Simulation summary

| Formula | Symmetry | System | experiment | Method | Remark | Result |
|---|---|---|---|---|---|---|
| TaNbC2 | P-6 | - | - | r2SCAN | - | density of states within about 0.4 eV of the Fermi energy 0.469 states/eV per atom |
| L21 TiFe2Sn | - | -1.6% biaxial strain in the (001) plane | - | r2SCAN | without LO-TO splitting | maximum zone-center phonon frequency (no LO-TO splitting) 293 cm-1 |
| W3MoGeSi7 | Pm | -1% biaxial strain in the (010) plane | - | PBEsol | - | density of states within about 0.4 eV of the Fermi energy 0.133 states/eV per atom; ΔE vs. the undeformed cell 5.023 meV atom⁻¹; mean in-plane stress σ_∥ (positive = tensile) -6.044 GPa |
| PtNi3GeSi3 | Pm | -1.5% uniaxial strain along [001] | - | PBE | - | atomic volume 13.4 Å3/atom |
| WMoO6 | P4cc | at 7.5 GPa | - | HSE06@PBE | - | theoretical bandgap energy 2.59 eV |
| ZnHgSeTe | R3m | - | - | SevenNet-0 (machine-learned potential) | - | E_f -0.36 eV/atom |
| WTi2ReS8 | Pmm2 | - | - | rev-vdW-DF2 | - | E_f -1.07 eV/atom |
| Ni3Cu4 | I4/mmm | at 16 GPa | - | PBEsol | - | relative volume variation -6.818 % |
| In4TeSe2S | P3m1 | - | - | MACE-MPA-0+D3(BJ) (machine-learned potential) | - | atomic volume 30.5 Å3/atom |
| Cr4AlSnC2 | P-6m2 | +1.2% biaxial strain in the (0001) plane | - | PBE+D2 | - | density of states within about 0.2 eV of the Fermi energy 0.901 states/eV per atom; spin polarization near E_F 9.47 %; max. atomic spin moment m_s 0.578 Bohr magnetons |
| YScGaN3 | P3m1 | - | - | PBEsol | without LO-TO splitting | maximum zone-center phonon frequency (no LO-TO splitting) 622 cm-1 |
| wurtzite aluminium antimonide | - | - | AlSb (F-43m): shear modulus 31.9 GPa, Young's modulus 83 GPa (polycrystal, 298 K) | PBE+D3 | - | shear modulus (VRH average) 29.18 GPa; Young's modulus (Voigt–Reuss–Hill average) 74.01 GPa; elastic constant C11 96.00 GPa; elastic constant C12 36.21 GPa; elastic constant C13 25.17 GPa |
| CrHfN2 | P4/mmm | - | - | PBE | - | density of states within about 0.2 eV of the Fermi energy 0.350 states/eV per atom; average electron speed at the Fermi level 5.737 10⁵ m/s; spin polarization near E_F 23.08 %; shear modulus (VRH average) 158.9 GPa; Young's modulus (Voigt–Reuss–Hill average) 390.2 GPa; elastic constant C11 465.2 GPa |
| Mo4S5SeTe2 | Cm | +0.75% biaxial strain in the (100) plane | - | rev-vdW-DF2 | - | ΔE vs. the undeformed cell 1.443 meV atom⁻¹; mean in-plane stress σ_∥ (positive = tensile) 1.590 GPa |
| nickel disilicide (NiSi2) | Fm-3m | +1.5% biaxial strain in the (001) plane, other dimensions held | - | GFN1-xTB (tight binding) | - | ΔE vs. the undeformed cell 4.092 meV atom⁻¹; mean in-plane stress σ_∥ (positive = tensile) 2.706 GPa |
| Li6O2ClBr | P4/mmm | +1.2% uniaxial strain along [001] | - | MACE-MPA-0 (machine-learned potential) | - | atomic volume 12.5 Å3/atom |
| CsAu3O2 | P-3m1 | - | - | PBEsol | - | elastic constant C13 7.12 GPa; elastic constant C33 11.54 GPa; elastic constant C44 3.00 GPa; Poisson's ratio (Voigt–Reuss–Hill average) 0.352; longitudinal sound velocity v_l (polycrystalline) 1.464 km s⁻¹; speed of sound (shear waves, polycrystal) 0.700 km s⁻¹ |
| CdHgSeTe | R3m | - | - | PBEsol | - | theoretical density 6.862 g/cc; average nearest-neighbor distance 2.697 angstrom; cell length a 4.467 angstrom; unit-cell parameter c 21.83 angstrom; ⟨d⟩ from the Cd site to its 4 NNs 2.721 angstrom |
| hexagonal niobium diboride | - | +1% uniaxial strain along [0001] | - | r2SCAN | - | atomic volume 9.3 Å3/atom |
| HgMgSeTe | P4/mmm | - | - | PBEsol | - | E_f -0.54 eV/atom |
| Sc2AlN3 | Immm | - | - | LDA | - | atomic volume 10.0 Å3/atom |
| hexagonal Laves phase CaMg2 | - | - | bulk modulus 28.9 GPa | PET-OMat-S (machine-learned potential) | - | bulk modulus 29 GPa |
| Ag3AuCl4 | I4/mmm | - | - | PET-OMat-S (machine-learned potential) | - | E_f -0.41 eV/atom |
| In2Ga2SiO8 | C2/m | - | - | PBE | - | atomic volume 12.7 Å3/atom |